First-principles data

Calculations on Li4BrCl3 in #221 with GW (G0W0 from PBE) yield a computed bandgap of 8.26 eV. In the lab, ZnO (P63mc) shows a band gap of 3.37 eV (wurtzite, bulk). With GGA-PBEsol, we obtain for wurtzite ZnO in P63mc a computed bandgap of 0.72 eV. In experiments on bulk CdS (sphalerite, F-43m), the band gap is 2.4 eV. With HSEsol, we obtain for the (110) surface of zinc-blende CdS in F-43m (8.3 Å film) a computed bandgap of 2.56 eV. Experiment gives MoO3 (orthorhombic alpha-MoO3, Pnma) a band gap of 3.2 eV. With PBEsol+U, we obtain for MoO3 (molybdenum trioxide) in #129 a computed bandgap of 0.18 eV. With LDA, we obtain for L12 ScIr3 in #221 a computed bandgap of 0.00 eV. As measured, bulk Cs2HfCl6 (Fm-3m) has an optical gap of 5.6 eV (powder, photoluminescence excitation maximum of the intrinsic 375 nm emission). Calculations on a (111) slab of vacancy-ordered double perovskite cesium hafnium chloride (t_film = 5.9 Å) with GGA-PBEsol yield a computed bandgap of 4.26 eV. Calculations on pyrochlore lanthanum zirconate with GGA-PBEsol yield a computed bandgap of 3.89 eV. Measurements on HfTiO4 (orthorhombic, Pbcn) find an optical gap of 3.42 eV (film, as deposited, indirect allowed transition, XPS Hf:Ti 0.48:0.52, optical absorption). Calculations on HfTiO4 in I41/a with GGA-PBE yield a computed bandgap of 3.24 eV. In the lab, bulk Li2Pt3B (P4332) shows a band gap of 0 eV (a metal, no gap). With BLYP, we obtain for the (001) surface of Li2Pt3B in P4332 (5.1 Å film) a computed bandgap of 0.00 eV. With HSE06@PBE, we obtain for K3NaTe2O6 in #147 a computed bandgap of 4.76 eV. Experiment gives bulk PbS0.5Se0.5 (alloy, Fm-3m) a band gap of 0.33 eV (300 K). Calculations on the (11-20) surface of Pb2SSe in R-3m (4.3 Å film) with HSE yield a computed bandgap of 2.32 eV. With HSE06@PBE, we obtain for a (11-20) slab of CsBiF6 (cesium hexafluorobismuthate) in #148 (t_film = 4.1 Å) a computed bandgap of 5.32 eV. Calculations on a (010) slab of GaAl4As5 in #8 (t_film = 6.0 Å) with HSE06@PBE yield a computed bandgap of 1.04 eV. When CaSnO3 (orthorhombic perovskite) is measured, the band gap is 4.4 eV. With B3LYP, we obtain for cubic perovskite calcium stannate a computed bandgap of 3.28 eV. Calculations on zinc-blende SnGe with SCAN yield a computed bandgap of 0.00 eV. In the lab, Mo0.5W0.5Se2 (monolayer, P63/mmc) shows an optical gap of 1.57 eV (monolayer, 300 K, photoluminescence). With LDA, we obtain for a two-dimensional (2D) nanosheet of WMoSe4 in #6 (1 monolayer) a computed bandgap of 1.50 eV. Calculations on ZnHgSeTe in #160 with GGA-PBEsol yield a computed bandgap of 0.00 eV. With GGA-PBEsol, we obtain for Rh2CoNiTiAl3 in #38 a computed bandgap of 0.00 eV. Calculations on CsRbAgBiBr6 in #99 with LDA yield a computed bandgap of 0.00 eV. In the lab, PbSe (Fm-3m) shows a band gap of 0.28 eV (direct). With LDA, we obtain for rock-salt PbSe in Fm-3m a computed bandgap of 0.33 eV. With HSE06@PBE, we obtain for AlHfZrNbO8 in #82 a computed bandgap of 4.95 eV. Calculations on the (010) surface of KCdCl3 in Pnma (6.1 Å film) with HSE yield a computed bandgap of 4.93 eV. Calculations on Sc2GaAlO6 in #146 with GGA-PBE (remark: doubtful) yield a computed bandgap of 4.54 eV. In the lab, bulk ZrNi (CrB type, Cmcm) shows a band gap of 0 eV (a metal, no gap). Calculations on a (010) slab of CrB-type ZrNi (t_film = 20.0 Å) with LDA yield a computed bandgap of 0.00 eV.